First-principles data

MgZn4O5 (space group Imm2, #44) by DFT (LDA) (remark: doubtful: it includes the strain energy of another functional's geometry) => ΔEf -1.85 eV atom⁻¹
C54 titanium disilicide (space group Fddd, #70) by DFT-PBE (remark: doubtful: it includes the strain energy of another functional's geometry) => ΔEf -0.55 eV atom⁻¹; vs measured: formation enthalpy -170 kJ/mol (give or take 0.029, by high-temperature calorimetry)